Q: What does PBEsol give for TaGa3 in I4/mmm?
A: The a is 3.792 Å, the lattice parameter c is 8.658 Å, the mass per unit volume is 10.41 g/cm³, the nearest-neighbor distance averaged over all atoms is 2.681 Å, the min. Ga–1NN distance is 2.681 Å and the longest Ga–neighbour distance in the first coordination sphere is 2.877 Å.
Measurements on it find a = 3.79, c = 8.94 Å (diffraction).

Q: What does GFN1-xTB (tight binding) give for ordered Zr0.25Ti0.75O2 in #21 (remark: doubtful)?
A: The electron effective mass is 1.25 m_e.

Q: What does PET-OMat-S (machine-learned potential) give for hcp Rh in #194 (under uniaxial strain of +0.8% in the [11-20] direction)?
A: The elastic strain energy is 0.885 meV atom⁻¹ and the uniaxial stress (+ tensile, − compressive) is 2.482 GPa.

Q: What does r2SCAN give for ordered Al0.25Ga0.75Sb0.25P0.75 in #160?
A: The hole effective mass (harmonic mean over directions) is 0.210 m_e.

Task: estimate the PBEsol result for ordered Ba0.5Sr0.5HfO3 in #123 (-0.8% (110) biaxial strain).
Answer: hole effective mass (harmonic mean over directions) 1.173 m_e, elastic strain energy 2.128 meV atom⁻¹ and average in-plane normal stress (+ tensile, − compressive) -2.865 GPa

Q: What does PBEsol give for MnFePd3Co3 in Amm2?
A: The net spin moment is 1.6 μB per atom.

Q: What does mBJ give for YTaO4 in #115?
A: The calculated E_gap is 3.9 eV.
In the lab, YTaO4 (phase not stated) shows an optical gap of 5.0 eV (luminescence excitation spectrum).

Task: estimate the PBEsol result for Ca2SbCl in #156.
Answer: average volume per atom 33 Å³ per atom

Q: What does PBEsol give for KInHf2Se6 in #38 (at p = 4 GPa)?
A: The a is 9.879 Å, the b is 7.474 Å, the lattice parameter c is 7.047 Å, the mass per unit volume is 6.285 g/cm³ and the nearest-neighbor distance averaged over all atoms is 2.650 Å.

Q: What does PBE give for Ta5Al2C3 in #166 (at p = 4 GPa)?
A: The a is 3.082 Å, the lattice parameter c is 49.54 Å, the mass per unit volume is 12.16 g/cm³, the nearest-neighbor distance averaged over all atoms is 2.314 Å, the min. C–1NN distance is 2.173 Å and the longest C–neighbour distance in the first coordination sphere is 2.212 Å.

Task: estimate the PBEsol+D3(BJ) result for w-AlN (remark: without LO-TO splitting).
Answer: highest phonon wavenumber at q = 0 (without LO–TO splitting) 730 cm⁻¹
As measured, AlN (F-43m) has a highest zone-centre phonon of 646 cm⁻¹ (film, infrared spectroscopic ellipsometry).

Q: What does PBEsol+D3(BJ) give for GaAlAsSb in P3m1 (at 0.5 GPa)?
A: The average volume per atom is 25 Å³ per atom.

Task: estimate the PBEsol result for Li4AuCuSb2 in #160 (+3% (0001) biaxial strain).
Answer: a 4.648 Å, lattice parameter c 21.91 Å, mass per unit volume 6.463 g/cm³, nearest-neighbor distance averaged over all atoms 2.712 Å, min. Li–1NN distance 2.684 Å and longest Li–neighbour distance in the first coordination sphere 3.304 Å

Q: What does r2SCAN give for HfTaW4 in #216?
A: The DOS near EF (about ±0.2 eV) is 0.417 states/eV per atom.

Q: What does PET-OMAD-S+D3(BJ) (machine-learned potential) give for ordered Hf0.5Zr0.5SnS4 in #156 (+0.8% (0001) biaxial strain)?
A: The elastic strain energy is 1.255 meV atom⁻¹ and the average in-plane normal stress (+ tensile, − compressive) is 1.202 GPa.

Task: estimate the revTPSS result for B3 AlSb (at p = 1.5 GPa).
Answer: average volume per atom 29 Å³ per atom
As measured, AlSb (F-43m) at ambient pressure has a volume of 28.86 Å³/atom (diffraction).

Task: estimate the r2SCAN result for a sheet of AlCl3 (+2% biaxial strain in its plane).
Answer: hole effective mass (harmonic mean over directions) 2.123 m_e, elastic strain energy 4.765 meV atom⁻¹ and mean in-plane 2D stress (positive = tensile) 1.118 N/m

Task: estimate the PBEsol result for GaAlO3 in #161.
Answer: a 4.890 Å, lattice parameter c 13.20 Å, mass per unit volume 5.273 g/cm³, nearest-neighbor distance averaged over all atoms 1.885 Å, min. O–1NN distance 1.878 Å and longest O–neighbour distance in the first coordination sphere 2.095 Å

Q: What does LDA give for ordered Mg0.5Zn0.5O in #123 (+2% strain along the [100] axis, no transverse cell relaxation)?
A: The electron effective mass is 0.25 m_e.

Task: estimate the PBEsol result for rock-salt YbSe (+2% (001) biaxial strain).
Answer: static dielectric constant ε0 13

Q: What does PBE give for ordered Sn0.25Ge0.75Te in #166?
A: The single-crystal elastic constant C13 is 29.91 GPa, the single-crystal elastic constant C33 is 78.56 GPa, the single-crystal elastic constant C44 is 52.80 GPa, the Hill-averaged Poisson ratio is 0.182, the polycrystalline P-wave velocity is 3.966 km/s and the aggregate shear-wave velocity VS is 2.471 km/s.
Experimentally, Sn0.25Ge0.75Te (alloy, R3m) has a longitudinal speed of sound of 3 km/s (resonant ultrasound spectroscopy) and a transverse speed of sound of 1.6 km/s (resonant ultrasound spectroscopy). Experimentally, Sn0.25Ge0.75Te (alloy, R3m) has a Poisson's ratio of 0.29 (resonant ultrasound spectroscopy at room temperature).

Q: What does PBEsol give for PbMg3Se2Te2 in #8?
A: The average volume per atom is 31 Å³ per atom.

Task: estimate the PET-OMAD-S (machine-learned potential) result for scheelite-type AgTcO4 in I41/a.
Answer: average volume per atom 13 Å³ per atom
Experiment gives it a volume of 13.84 Å³/atom (100 K, diffraction).

Q: What does PBEsol give for RuIr in #187 (-3% (0001) biaxial strain)?
A: The DOS near EF (about ±0.2 eV) is 0.880 states/eV per atom, the avg. Fermi velocity vF is 5.972 10⁵ m/s, the elastic strain energy is 67.85 meV atom⁻¹ and the average in-plane normal stress (+ tensile, − compressive) is -28.06 GPa.

Q: What does HSE06@PBE give for marcasite RuP2 (+1.5% (100) biaxial strain)?
A: The calculated E_gap is 1.1 eV.
In experiments on unstrained RuP2 (Pnnm), the band gap is 1.0 eV (powder, 300 K, handbook value).

Task: estimate the LDA result for AlScTa2O8 in #3 (at p = 12 GPa).
Answer: average volume per atom 10 Å³ per atom

Task: estimate the HSE06 result for a 2D sheet of CaCdCl4 (in-plane uniaxial ε = -1.5%, ⊥ shortest lattice translation).
Answer: calculated direct band gap 5.588 eV

Q: What does LDA give for a sheet of HfSSe?
A: The average two-dimensional elastic modulus E2D is 77.82 N/m.

Task: estimate the PBE result for HfCo2PdSi4 in #6.
Answer: DOS near EF (about ±0.2 eV) 0.452 states/eV per atom

Q: What does LDA give for BePbSeS in #25?
A: The E_f is -0.5 eV/atom.

Q: What does PBEsol give for ordered Mg0.5Cd0.5Se in #160?
A: The mass per unit volume is 4.502 g/cm³, the nearest-neighbor distance averaged over all atoms is 2.588 Å, the a is 4.259 Å, the lattice parameter c is 20.76 Å and the average nearest-neighbor distance at the 4-coordinate Cd site is 2.631 Å.

Task: estimate the LDA result for cubic VC (-1% (001) biaxial strain).
Answer: average volume per atom 8 Å³ per atom
In experiments on unstrained VC (Fm-3m), the volume is 9.14 Å³/atom (diffraction).